Computed values

N12 run on BeCu₃S₄ [P4̄3m, no. 215] finished: VRH Poisson's ratio = 0.343, isotropic aggregate VP = 5.769 km/s, aggregate shear-wave velocity VS = 2.819 km/s, elastic Debye temperature θD = 373.1 K
r²SCAN-L run on ordered Hf₀.₅Ti₀.₅ZrNiSi₃ [Cm, no. 8] finished: calculated electronic band gap = 0.00 eV
DFT (LDA) run on Ta₂Nb₃Ti₂ [R3̄m, no. 166] finished: electronic density of states near the Fermi level (within about 0.2 eV) = 1.742 states/eV per atom
DFT-r2SCAN run on Pb₄Sn₃Te₇ [R3m, no. 160], (0001) biaxial strain, ε = -2.4% finished: V/N = 32.9 Å^3/atom
RPA@r²SCAN run on LiO [Fm3̄m, no. 225] finished: ΔE (vs. P63/mmc phase) = 508.6 meV/atom
PET-OMat-S (machine-learned potential) run on ordered In₀.₅Ga₀.₅Te [I222, no. 23] finished: V/N = 31.3 Å^3/atom
DFT-HSE06 run on KYS₂ [R3̄m, no. 166] finished: electron effective mass m* = 0.55 m₀
MACE-MPA-0 (machine-learned potential) run on LuAg₂O₄ [I4₁/a, no. 88] finished: polycrystalline shear modulus in the Voigt-Reuss-Hill approximation = 56.52 GPa, VRH-averaged elastic modulus E = 150.9 GPa, C11 = 239.6 GPa, C12 = 108.1 GPa, C13 = 99.95 GPa, C33 = 279.2 GPa
DFT-HSE06 run on IrPd2 [I4/mmm] finished: electronic density of states near the Fermi level (within about 0.2 eV) = 1.101 states/eV per atom, avg. Fermi velocity vF = 5.132 10⁵ m/s
PET-OMat-S (machine-learned potential) run on Zr₅In₂Cd [I4/mmm, no. 139] (remark: without LO-TO splitting) finished: top zone-centre optical mode = 193 cm⁻¹
SevenNet-0 (machine-learned potential) run on RbNaIrF₆ [P312, no. 149] finished: polycrystalline shear modulus in the Voigt-Reuss-Hill approximation = 7.83 GPa, VRH-averaged elastic modulus E = 20.90 GPa, C11 = 34.98 GPa, C12 = 19.98 GPa, C13 = 14.73 GPa, C33 = 25.35 GPa
r²SCAN+rVV10 run on TaCuAl [Imma, no. 74] finished: electronic density of states near the Fermi level (within about 0.2 eV) = 0.482 states/eV per atom
rVV10 run on CuSnO₂ [C2/m, no. 12] finished: V/N = 17.6 Å^3/atom
GFN1-xTB (tight binding) run on Pt₇Al [Fm3̄m, no. 225] finished: isotropic aggregate VP = 3.419 km/s, aggregate shear-wave velocity VS = 0.882 km/s, elastic Debye temperature θD = 118.3 K
sX-LDA run on H₂Mn₂O₃ [P3̄m1, no. 164] (remark: not the ground state) finished: V/N = 9.3 Å^3/atom
DFT-PBEsol run on AuZn₃ [Pmm2, no. 25] finished: V/N = 14.7 Å^3/atom; vs expt.: AuZn3 (Pm-3n): volume = 15.43 Å³/atom (diffraction)
DFT-PBEsol run on V3Cr5 [P4/mmm], +1% biaxial strain in the (110) plane finished: electronic density of states near the Fermi level (within about 0.2 eV) = 0.613 states/eV per atom, E_strained − E_unstrained = 2.530 meV/atom, mean biaxial stress (tension positive) = 3.695 GPa
PET-OMat-S+D3(BJ) (machine-learned potential) run on Ca₅MgTe₅S [Cm, no. 8] finished: formation energy from the elements = -1.62 eV atom⁻¹
DFT-r2SCAN run on HfTaZr [P3m1] (remark: doubtful) finished: formation energy from the elements = 0.13 eV atom⁻¹
HISS run on Cu2SnTe3 [Imm2], +1% biaxial strain in the (010) plane finished: V/N = 29.1 Å^3/atom
SevenNet-l3i5 (machine-learned potential) run on Pt2Pd5 [C2/m], -1% biaxial strain in the (001) plane finished: E_strained − E_unstrained = 2.150 meV/atom, mean biaxial stress (tension positive) = -2.265 GPa
rev-vdW-DF2 run on Rb₂TlScCl₆ [P4/mmm, no. 123] finished: formation energy from the elements = -1.88 eV atom⁻¹
DFT-r2SCAN run on Nb₅CuAl₄ [P4/mmm, no. 123] finished: V/N = 16.3 Å^3/atom
HSE12s run on MnIr2Sn4 [R-3m] (remark: not the ground state; doubtful: it relaxed to a cell whose proportions differ from the given one's by over 8%) finished: electronic density of states near the Fermi level (within about 0.2 eV) = 0.216 states/eV per atom, spin polarization near the Fermi level = -31.81 %, maximum site-projected spin moment = 4.557 Bohr magnetons
PBEsol+DMFT run on B2 NbRu finished: calculated electronic band gap = 0.00 eV
DFT-HSE06 run on CsKReBr₆ [F4̄3m, no. 216] (remark: not the ground state) finished: calculated electronic band gap = 2.58 eV
DFT-HSE06 run on AuAgCl6 [P312], at 1 GPa finished: calculated electronic band gap = 1.13 eV
BEEF-vdW run on TaWZrS₆ [Cm, no. 8] (remark: doubtful: it includes the strain energy of another functional's geometry) finished: formation energy from the elements = -1.06 eV atom⁻¹
r²SCAN+D4 run on ordered Mg₀.₄Cd₀.₂Zn₀.₄Se [I4̄m2, no. 119], uniaxial ε_[100] = +3.6%, ε⊥ = 0 finished: calculated electronic band gap = 1.88 eV
MACE-MPA-0 (machine-learned potential) run on Bi₂Te₃O₁₀ [C2/c, no. 15] (remark: doubtful: it relaxed to a cell whose proportions differ from the given one's by over 8%) finished: bulk modulus K = 24 GPa
HSE06+BSE run on Hf₂ZrSiO₈ [P4̄2m, no. 111] finished: ground-state direct-exciton binding energy = 0.867 eV, reflectivity at 589 nm = 12.75 %, index of refraction at 589 nm = 2.111
DFT-PBEsol run on Cu₇Si₂ [P3̄m1, no. 164], under 12 GPa finished: reflectivity at 589 nm = 44.94 %, index of refraction at 589 nm = 2.158, 589 nm extinction coefficient = 2.389, index of refraction at 193 nm = 1.572, 193 nm extinction coefficient = 1.983